First-principles data

GGA-PBEsol run on Zn₃S₂Te in I4̄m2, [001] axis strained uniaxially by -0.5% finished: lowest Γ-point phonon frequency excluding acoustic modes (imaginary reported as negative) = 62.85 cm^-1, average lattice thermal conductivity at 300 K = 12.07 W m-1 K-1, κph(300 K) perpendicular to the c axis = 13.95 W m-1 K-1, average lattice thermal conductivity of the isotopically pure crystal at 300 K = 12.74 W m-1 K-1
rev-vdW-DF2 run on Ba₂AlTe₄ in P2₁/m finished: average volume per atom = 37 A^3/atom
QSGW run on rocksalt ZnO in Fm3̄m, [001] axis strained uniaxially by -0.75% finished: theoretical min. direct gap = 4.872 eV [measured: unstrained ZnO (wurtzite, P63mc): band gap = 3.37 eV (bulk)]
HSE run on KYS₂ in P3̄m1, lattice parameters set to KBiS₂ values finished: theoretical band gap = 3.6 eV [measured: KYS2 (R-3m): band gap = 4.01 eV (doped, band edge in photoluminescence excitation)]
vdW-DF-C09 run on ScBiSb₂Se₂Te₄ in Pm, +0.5% biaxial strain parallel to (010) finished: ΔE vs. the undeformed cell = 0.390 meV atom⁻¹, mean biaxial stress (tension positive) = 0.363 GPa
HSE run on AgCuSi in F4̄3m (remark: doubtful: it includes the strain energy of another functional's geometry) finished: formation enthalpy = 0.3 eV/atom
r²SCAN+SOC run on MgHgSe2 in Pmn21 finished: theoretical band gap = 0.9 eV
HSE run on MnIrPtAu in Pmmm (remark: not the ground state) finished: lowest Γ-point phonon frequency excluding acoustic modes (imaginary reported as negative) = 87.82 cm^-1
r²SCAN run on Li2Ca2BrCl5 in P1 finished: Γ-point frequency of the computational cell's topmost phonon branch = 282.1 cm^-1, excess enthalpy over a mechanical mixture of R3c LiCaCl₃ and R3c LiCaBr₃ = 3.058 meV atom⁻¹
r²SCAN run on CsAuS in Cmcm finished: average volume per atom = 34 A^3/atom
HSE06+D3 run on SrCaI₄ in P2/m, -1% biaxial strain parallel to (100) finished: lattice parameter a = 7.204 Å, unit-cell edge length b = 4.602 Å, length of lattice vector c = 8.001 Å, ρ_calc = 3.977 g/cc, average nearest-neighbor distance = 3.169 Å, shortest center-to-vertex distance in the I coordination polyhedron = 3.147 Å
GGA-PBEsol run on Ga₆PSb₅ in Pmm2 (remark: without LO-TO splitting) finished: maximum zone-center phonon frequency (no LO-TO splitting) = 333 cm^-1
HSE run on Sr₂Mg₂Ag₄Al₃In in Cm finished: theoretical band gap = 0.0 eV
rigid-ion Morse (force field) run on MgZnO₂ in Pmn2₁, -0.8% biaxial strain parallel to (001) finished: ΔE vs. the undeformed cell = 0.333 meV atom⁻¹, mean biaxial stress (tension positive) = -0.545 GPa
PET-OMat-S+D3(BJ) (machine-learned potential) run on chalcopyrite MgSiAs2 in I-42d, -3% biaxial strain in the (110) plane finished: average lattice thermal conductivity at 300 K = 7.120 W m-1 K-1, κph(300 K) perpendicular to the c axis = 7.330 W m-1 K-1, c-axis lattice thermal conductivity at 300 K = 6.701 W m-1 K-1, average lattice thermal conductivity of the isotopically pure crystal at 300 K = 7.182 W m-1 K-1
rVV10 run on LiS8 in P-1 (remark: without LO-TO splitting) finished: maximum zone-center phonon frequency (no LO-TO splitting) = 665 cm^-1
rVV10 run on PSeCl in P21/m finished: average volume per atom = 23 A^3/atom
r²SCAN+D3(BJ) run on Mg2Ag2Ga2SeS5 in P1 finished: electron band mass = 0.21 m_0
GGA-PBEsol run on LaPtSi in I41md, -1.5% biaxial strain in the (001) plane, other dimensions held finished: lowest Γ-point phonon frequency excluding acoustic modes (imaginary reported as negative) = 72.97 cm^-1
OFR2 run on ZrTiN₂ in R3̄m finished: electronic DOS in a window of about ±0.2 eV centered on the Fermi energy = 0.397 states/eV per atom, average Fermi velocity = 6.754 10⁵ m/s
GGA-PBEsol run on K₃BiF₆ in R3 finished: formation enthalpy = -2.7 eV/atom
PET-OMat-S (machine-learned potential) run on CrAu₃ in Pm3̄m finished: G_VRH = 22.26 GPa, Young's modulus (Voigt–Reuss–Hill average) = 62.82 GPa, second-order elastic constant C11 = 133.7 GPa, second-order elastic constant C12 = 109.8 GPa, second-order elastic constant C44 = 33.72 GPa, Hill-averaged Poisson ratio = 0.411
MS2 run on CaAg3Ga2 in Cmmm, -1% biaxial strain in the (001) plane finished: electronic DOS in a window of about ±0.2 eV centered on the Fermi energy = 0.327 states/eV per atom
r²SCAN+D3(BJ) run on CaLu₂O₄ in Cmcm finished: average volume per atom = 13 A^3/atom [measured: CaLu2O4 (Pnma): volume = 13.29 Å³/atom (diffraction)]
GGA-PBEsol run on Hf₂Pd₃Ag in P4mm, [001] axis strained uniaxially by -0.5% finished: average volume per atom = 17 A^3/atom
PET-OMat-S (machine-learned potential) run on TaZn₂Si in P4/mmm finished: G_VRH = 49.22 GPa, Young's modulus (Voigt–Reuss–Hill average) = 131.3 GPa, second-order elastic constant C11 = 185.6 GPa, second-order elastic constant C12 = 121.1 GPa, second-order elastic constant C13 = 106.0 GPa, second-order elastic constant C33 = 157.2 GPa
r²SCAN run on La₄GaPS₂ in P2/m finished: ρ_calc = 5.398 g/cc, average nearest-neighbor distance = 3.005 Å, lattice parameter a = 7.440 Å, unit-cell edge length b = 4.216 Å, length of lattice vector c = 7.472 Å, conventional unit-cell parameter β = 109.0 degrees
r²SCAN run on SrGaN in P4/nmm, -1% uniaxial strain along [100] (remark: without LO-TO splitting) finished: maximum zone-center phonon frequency (no LO-TO splitting) = 701 cm^-1
LDA run on AlB2-type MgB2 in P6/mmm (remark: without LO-TO splitting) finished: maximum zone-center phonon frequency (no LO-TO splitting) = 709 cm^-1
GGA-PBEsol run on Mg₆SSe₂Te₃ in Pm (remark: without LO-TO splitting) finished: maximum zone-center phonon frequency (no LO-TO splitting) = 328 cm^-1
LDA (VWN) run on Nb₆InBi in Pm3̄ finished: electronic DOS in a window of about ±0.4 eV centered on the Fermi energy = 1.179 states/eV per atom
LDA run on RuPt in Pmma finished: electronic DOS in a window of about ±0.2 eV centered on the Fermi energy = 1.495 states/eV per atom, average Fermi velocity = 3.172 10⁵ m/s